Simulation summary

covellite cupric sulfide was studied in DFT (r2SCAN) (remark: without LO-TO splitting), where its highest Γ-point phonon frequency equals 450 cm-1. In the lab, CuS (P63/mmc) shows a highest zone-centre phonon of 475 cm⁻¹ (film, Raman spectroscopy).
Within vdW-DF-cx, chalcopyrite zinc germanium diarsenide is found to have an a of 5.668 angstrom and a c of 11.202 angstrom. As measured, it has a = 5.671, c = 11.153 Å (experimental value quoted from earlier work).
RbPb2Cl5 (space group P21/c) (on the r2SCAN+rVV10 structure) was studied in LC-ωPBE, where its calculated E<sub>g</sub> (direct) equals 9.59 eV. In the lab, RbPb2Cl5 (P21/c) shows a band gap of 4.83 eV (monoclinic).
Rb3Sb2Br9 (space group P-3m1) was studied in DFT (r2SCAN), where its calculated band-gap energy equals 2.08 eV. In experiments on it, the optical gap is 2.48 eV.
Within AM05, roaldite (tetrairon mononitride) is found to have a μ<sub>spin</sub>(Fe) of 2.98 μ_B. When it is measured, the ordered moment is 2.01 μB (γ', for Fe, Fe(II) face-centre site, neutron or hyperfine field).
Within r2SCAN+rVV10, wolframite indium orthotantalate (space group P2/c, monoclinic) is found to have a bulk elastic modulus of 193 GPa. In experiments on InTaO4 (P2/c), the bulk modulus is 179 GPa (powder, X-ray diffraction under pressure).
manganese dibromide (MnBr<sub>2</sub>) (space group P-3m1, trigonal) was studied in revPBE (remark: it relaxed far from the starting structure), where its calculated band-gap energy equals 2.24 eV. In the lab, MnBr2 (P-3m1) shows a band gap of 5.1 eV (film, 2 layers, 1.7 K, scanning tunnelling spectroscopy).
wolframite-type manganese(II) molybdate was studied in r2SCAN0, where its V/N equals 11.3 Å³/atom. In the lab, MnMoO4 (C2/m) shows a volume of 14.23 Å³/atom (diffraction).
Within SCAN, Tl-2212 (Tl2212) is found to have a formation energy of -1.70 eV per atom.
BaMnF4 (space group Cmc21) was studied in AM05, where its isotropic modulus of rigidity equals 21.3 GPa, its isotropic modulus of elasticity E equals 56.6 GPa, its isotropic Poisson's ratio equals 0.328, its elastic stiffness constant C<sub>11</sub> equals 126 GPa, its elastic stiffness constant C<sub>12</sub> equals 37.3 GPa and its elastic stiffness constant C<sub>13</sub> equals 56.2 GPa.
Within vdW-DF3-opt2, potassium tantalum oxide (KTaO<sub>3</sub>) (space group Pm-3m, cubic) is found to have a V/N of 12.8 Å³/atom. As measured, it has a volume of 12.69 Å³/atom (298 K, diffraction).
Within PBE+D3, Cd2SnO4 (space group Pbam) is found to have a V/N of 12.9 Å³/atom. Measurements on it find a volume of 12.51 Å³/atom (diffraction).
GaNb4S8 (space group F-43m) (on the r2SCAN structure) was studied in hybrid DFT (HSE06), where its calculated band-gap energy equals 0.00 eV. When it is measured, the band gap is 0.13 eV (cubic lacunar spinel, single crystal, 300 K, infrared reflectivity).
Cu<sub>3</sub>Bi<sub>6</sub>S<sub>10</sub>I (space group Pnma, orthorhombic) (structure relaxed at the r²SCAN level) was studied in B3LYP, where its calculated band-gap energy equals 1.75 eV.
Within r2SCAN0, zinc-blende boron monophosphide (space group F-43m, cubic) is found to have a static ε<sub>r</sub> of 8.2. When it is measured, the static permittivity is 11 (zincblende, 300 K).
HoVO4 (space group I41/amd) was studied in r2SCAN+rVV10, where its V/N equals 13.0 Å³/atom. Experimentally, it has a volume of 12.98 Å³/atom (diffraction).